First-principles data

We ran revTPSS on Ni6ZnAlC2 (P4/mmm) and found that its electronic DOS in a window of about ±0.2 eV centered on the Fermi energy is 0.523 states/eV per atom.
We ran PET-OMat-S+D3(BJ) (machine-learned potential) on hexagonal WMo3S8 (P-6m2) (+1.5% uniaxial strain along [11-20], other dimensions held) and found that its energy relative to the unstrained structure is 2.439 meV per atom and its uniaxial stress (+ tensile, − compressive) is 3.010 GPa.
We ran PET-OMat-S (machine-learned potential) on TlGaPAs (Pmm2) and found that its lowest zone-center optical phonon frequency (negative if imaginary) is 43.34 cm⁻¹.
We ran PBEsol on monoclinic TaNbN2 (Pc) and found that its heat of formation is -1.34 eV/atom.
Experimentally, unstrained Fe0.2Co0.8 (alloy) has a saturation moment per atom of 1.95 μB. We ran optB88-vdW on monoclinic FeCo4 (C2/m) (+1% uniaxial strain along [100]) and found that its magnetization M is 1.77 μB/atom.
Measurements on NaTiSi2O6 (C2/c) find a = 9.692, b = 8.874, c = 5.301 Å (single crystal, single-crystal X-ray diffraction, on the paper's own axes). When NaTiSi2O6 (C2/c) is calculated with PBE, the a is 9.932 Å, the lattice parameter b is 8.833 Å, the c-axis lattice parameter is 5.311 Å, the calculated density is 3.310 g/cm³, the nearest-neighbor distance averaged over all atoms is 1.746 Å and the lattice angle β of the conventional cell is 106.2 degrees.
We ran PET-OMat-S (machine-learned potential) on tetragonal Sr3TiMoO7 (I4mm) (remark: without LO-TO splitting) and found that its top zone-centre optical mode is 624 cm⁻¹.
When orthorhombic zirconium cobalt trihydride (Cmcm) (spins ferromagnetic) is calculated with PBEsol, the nearest-neighbor distance averaged over all atoms is 1.729 Å.
We ran r²SCAN on RbSrCrO3 (Cmce) and found that its largest local magnetic moment (spin contribution) is 2.680 μ_B.
As measured, unstrained Ga (Cmce) has a volume of 19.47 Å³/atom (diffraction). We ran PBEsol on Ga (Cmce) (-2.4% uniaxial strain along [010]) and found that its average volume per atom is 19.2 Å^3/atom.
In experiments on BaMn2Bi2 (I4/mmm), the ordered moment is 3.83 μB (ThCr2Si2-type, single crystal, for Mn, 4 K, single-crystal neutron diffraction). When BaMn2Bi2 (I4/mmm) is calculated with SCAN (remark: not the ground state), the electronic DOS in a window of about ±0.2 eV centered on the Fermi energy is 0.730 states/eV per atom, the electron spin polarization in an energy window around E_F is -51.39 % and the largest local magnetic moment (spin contribution) is 4.088 μ_B.
We ran rigid-ion Morse (force field) on trigonal CoMg5O6 (P3m1) (remark: without LO-TO splitting) and found that its top zone-centre optical mode is 684 cm⁻¹.
Measurements on GaN (F-43m) find a band gap of 3.24 eV (zincblende, 300 K, direct). We ran PBE+D3(BJ) on zinc-blende gallium mononitride (F-43m) and found that its theoretical minimum direct band gap is 1.837 eV.
Experiment gives Si3N4 (P63/m) at ambient pressure a volume of 10.39 Å³/atom (150 K, diffraction). When beta-Si3N4 (P63/m) (at 2 GPa) is calculated with PBE, the average volume per atom is 10.5 Å^3/atom.
When orthorhombic In3Al2N2Sb3 (Imm2) is calculated with PET-OMAD-S (machine-learned potential), the compression modulus is 74 GPa.
When monoclinic GeSi3C6 (Cm) (-1% biaxial strain in the (001) plane) is calculated with PBE, the electronic DOS in a window of about ±0.2 eV centered on the Fermi energy is 0.168 states/eV per atom, the energy relative to the unstrained structure is 2.599 meV per atom and the direction-averaged in-plane stress σ_ip (positive for tension) is -3.946 GPa.
We ran r²SCAN on Ge3Si3N8 (Pm) (+1.5% biaxial strain in the (001) plane) and found that its m_h* (harmonic average over directions) is 1.186 m_0 and its direction-averaged in-plane stress σ_ip (positive for tension) is 6.122 GPa.
When a nanosheet of HfPtSSe3 (+2% biaxial strain in its plane) is calculated with HSE06@PBE, the theoretical minimum direct band gap is 1.829 eV.
We ran r²SCAN on tetragonal HfTi4N5 (I4/m) (-1.5% biaxial strain in the (100) plane) and found that its c-axis lattice parameter is 4.244 Å, its calculated density is 7.467 g/cm³, its nearest-neighbor distance averaged over all atoms is 2.099 Å, its distance from nitrogen to the closest atom in its first coordination shell is 2.076 Å, its maximum first-shell bond length around nitrogen is 2.203 Å and its (100) out-of-plane strain is 0.892 %.
We ran PBEsol on NiV2 (Fm-3m) (remark: without LO-TO splitting) and found that its top zone-centre optical mode is 235 cm⁻¹.
When zinc-blende gallium monophosphide (+1.5% shear strain between [110] and [001]) is calculated with PET-MAD-S 1.6 (machine-learned potential), the energy relative to the unstrained structure is 0.896 meV per atom and the τ is 0.952 GPa.
In the lab, Ti (P63/mmc) shows a shear modulus of 45 GPa. In the lab, Ti (hcp, P63/mmc) shows a Young's modulus of 120 GPa and a Poisson's ratio of 0.34. When fcc titanium is calculated with CHGNet 0.3.0 (machine-learned potential), the Hill shear modulus is 6.05 GPa, the Hill-averaged Young's modulus is 17.72 GPa, the second-order elastic constant C11 is 87.81 GPa, the second-order elastic constant C12 is 81.30 GPa, the second-order elastic constant C44 is 9.15 GPa and the Hill-averaged Poisson ratio is 0.465.
In the lab, unstrained MgSiN2 (wurtzite-type superstructure, orthorhombic, Pna21) shows a band gap of 5.6 eV (powder, X-ray absorption and emission spectroscopy). We ran HSE06@PBE on beta-NaFeO2-type magnesium silicon nitride (+3% biaxial strain in the (010) plane) and found that its theoretical band gap is 5.15 eV.
We ran PBEsol on hexagonal Ge3Si (P-6m2) and found that its a is 3.960 Å, its c-axis lattice parameter is 13.05 Å, its calculated density is 4.609 g/cm³ and its nearest-neighbor distance averaged over all atoms is 2.416 Å.